Ge2SiC [P3m1], -1.5% biaxial strain in the (0001) plane by LDA -> mean Fermi velocity 5.466 10⁵ m/s, energy relative to the unstrained cell 5.239 meV/atom, mean in-plane stress, positive in tension -3.139 GPa
AlBP₂ [R3m, rhombohedral] by PBE0@PBE -> calculated smallest direct gap 2.943 eV
NiZrTa₂O₈ [P2, monoclinic] by r2SCAN -> largest spin moment on one atom 1.710 μB
HfSSe [P-3m1], at 4 GPa by PBE+D3(BJ) -> volume 21.0 Å³/atom
NaTa₃O₈ [Pmmn, orthorhombic], uniaxial strain ε = +1.2% along [010] by PBEsol -> lattice constant a 3.792 Å, lattice constant b 8.870 Å, lattice constant c 10.24 Å, density 6.691 g/cm³, mean distance to the nearest neighbour 1.905 Å, shortest distance from Ta to its first shell of neighbours 1.772 Å
In₂BSb₃ [P3̄m1, trigonal], ε_biax = +2% in the (112̄0) plane by PBEsol -> volume 23.9 Å³/atom
LiCuV2O6 [C2/c] by PBE+U -> lattice constant a 11.16 Å, lattice constant b 11.97 Å, lattice constant c 5.732 Å, β of the conventional cell 120.6 °
PtNiAl₃ [P3m1, trigonal], at a pressure of 8 GPa by WC -> density of states within about 0.2 eV of the Fermi level 0.202 states/eV per atom
TiCl₃, 2D sheet by PBE -> mean distance to the nearest neighbour 2.427 Å, height between the outermost atoms 2.811 Å, lattice constant a 6.097 Å, mean distance from the Ti site to its 6 nearest neighbours 2.427 Å
TiAl2 [Fm-3m] by PBEsol -> density of states within about 0.2 eV of the Fermi level 0.650 states/eV per atom, mean Fermi velocity 4.344 10⁵ m/s
GeSc₂Se₂Te₂ [Imm2, orthorhombic], ε_biax = -1% in the (001) plane by r²SCANh -> calculated band gap 0.93 eV
LaYSc₂O₆ [R32, rhombohedral], at a pressure of 4 GPa by PBE -> change in volume -2.549 %
WMoO₆ [P4/mmm, tetragonal] by SCAN -> calculated smallest direct gap 0.524 eV
NiAs-type PtSn [P63/mmc] by PBEsol -> density 13.00 g/cm³, mean distance to the nearest neighbour 2.732 Å, lattice constant a 4.125 Å, mean distance from the Pt site to its 8 nearest neighbours 2.737 Å; vs experimental value: density 13.18 g/cm³ (niggliite, nickeline group), a = 4.111, c = 5.439 Å (NiAs type (B8), X-ray diffraction)
Cr₃MnTe₄ [P2/m, monoclinic] by LDA -> density of states within about 0.2 eV of the Fermi level 0.740 states/eV per atom, spin polarisation near the Fermi level 13.35 %, largest spin moment on one atom 3.418 μB
SnSSe [Imma, orthorhombic] by PBE -> lattice constant a 7.533 Å, lattice constant b 7.787 Å, lattice constant c 10.75 Å, density 4.841 g/cm³, mean distance to the nearest neighbour 2.656 Å
Pb₃HfZrTiO₉ [P3m1, trigonal] by revPBE -> calculated smallest direct gap 2.838 eV
HFeO₂ [P1̄, triclinic], at a pressure of 6 GPa by PBEsol -> volume 8.3 Å³/atom; vs experimental value: HFeO2 (Cmc21) at ambient pressure: volume 9.32 Å³/atom (diffraction)
WSbI [P6̄m2, hexagonal] by LDA -> density of states within about 0.2 eV of the Fermi level 0.897 states/eV per atom
Li2ThN2 [P-3] by PBEsol (remark: without LO-TO splitting) -> highest zone-center phonon frequency 560 cm-1
1T-HfS2 [P-3m1], +1% biaxial strain in the (0001) plane by HSE06 -> calculated smallest direct gap 2.668 eV
β-SnTe, ε_biax = +1.5% in the (0001) plane by PBEsol -> energy relative to the unstrained cell 2.909 meV/atom, mean in-plane stress, positive in tension 1.000 GPa
GaBP₂ [P4̄m2, tetragonal] by PBEsol (remark: doubtful: the gap is so narrow that the bands may be inverted) -> mean electron effective mass 0.25 m_e
RuCu₃ [P4/mmm, tetragonal] by PET-OMat-S (machine-learned potential) (remark: without LO-TO splitting) -> highest zone-center phonon frequency 241 cm-1